Computed values

Ni(BF4)F2 (space group R-3m) by r2SCAN+U => volumetric mass density 3.68 g/cm3, energy above the lowest-energy combination of other phases 143 meV atom⁻¹
Nb2Se3 (space group P6322), j: 0.15, double counting: fixed, bands: r2scan, kelvin: 600 by r2SCAN+DMFT at 600 K with J = 0.15 eV and a fixed double counting, paramagnetic => DMFT gap in the paramagnetic phase 0.0 eV, largest dynamically screened local magnetic moment along a single axis in the paramagnetic phase (DMFT) 1.29 μ_B, largest unscreened (instantaneous) local moment along one axis within DMFT 1.89 μ_B [measured: Nb2Se3 (P21/m): band gap = 0 eV (a metal, no gap)]
orthorhombic cobalt sesquioxide (Co2O3) (space group Pbcn) by r2SCAN => shear modulus 179 GPa, E 444 GPa
triclinic Mg6Mo2O9 (space group P-1) by r2SCAN+U => cell volume per atom 10.1 Å³ per atom
O3-LiMoO2 by HSE06 => calculated energy gap 0.00 eV
monoclinic ordered ScSn0.5Ge0.5 (space group C2/m) by r2SCAN => cell volume per atom 21.1 Å³ per atom
AgF2 (space group Pna21) by r2SCAN => magnetic moment 0.00 Bohr magnetons per atom
tetragonal Ni9Pt (space group P4/mmm) by r2SCAN => shear modulus 102 GPa, E 266 GPa
MnSbO4 (space group I41md) by r2SCAN => volumetric mass density 6.05 g/cm3, cohesive energy (E_coh) 4.64 eV per atom, Fermi-level density of states 0.122 per eV per atom
Ta3Pt4C (space group P21/m) by r2SCAN => cell volume per atom 14.8 Å³ per atom
monoclinic Bi2FeMoO7 (space group Cc) by r2SCAN+rVV10 => maximum magnetic moment on an individual atom 3.82 μ_B, magnetization 0.00 T, FM stabilisation energy against the most favourable competing order -52 meV per magnetic atom
triclinic Sr2AgF7 (space group P-1), spin-unpolarized by r2SCAN => cell volume per atom 14.3 Å³ per atom